Computed values

Formula	Space group	System	Theory	Remark	Result	experiment
trigonal NbVN	P31m	-	MACE-MPA-0 (machine-learned potential)	-	shear modulus (Hill average) 72.15 GPa; Young's modulus (Hill average) 196.4 GPa; elastic constant C11 357.8 GPa; elastic constant C12 179.1 GPa; elastic constant C13 181.1 GPa; elastic constant C33 325.9 GPa	-
CdMg2S2Se	R3m	at 8 GPa	PET-OMat-S+D3(BJ) (machine-learned potential)	without LO-TO splitting	top optical phonon 406 cm⁻¹	-
A15 Mo3Ir	-	-	BEEF-vdW	-	volume 15.6 Å³ per atom	-
rhombohedral Ta2VC2	R-3m	-	DFT (PBEsol)	-	density of states within about 0.2 eV of the Fermi level 0.382 states/eV per atom; Drude plasma energy (mean over directions) 4.955 eV; Drude plasma energy (in the basal plane) 4.688 eV; Drude plasma energy (along c) 5.452 eV; resistivity times mean free path, ρλ (mean over directions) 12.07 10⁻¹⁶ Ω m²; resistivity times mean free path, ρλ (in the basal plane) 13.08 10⁻¹⁶ Ω m²	-
monoclinic zirconium trisulfide	P21/m	+2% uniaxial strain along [100]	HSE06+D3	-	calculated band gap 1.94 eV	unstrained ZrS3 (ZrSe3 type, P21/m): optical gap 2.2 eV (optical absorption)
BeCd2ZnTe4	R3m	-	PET-OMAD-S (machine-learned potential)	-	lowest optical phonon at the zone centre (negative if imaginary) 28.83 cm⁻¹	-
tetragonal Sn5Se4Te	I4/mmm	-	r2SCAN+SOC	doubtful: it includes the strain energy of another functional's geometry	energy of formation -0.35 eV per atom	-
triclinic Ta2AgF12	P-1	-	vdW-DF3-opt2	-	volume 14.6 Å³ per atom	volume 14.84 Å³/atom (diffraction)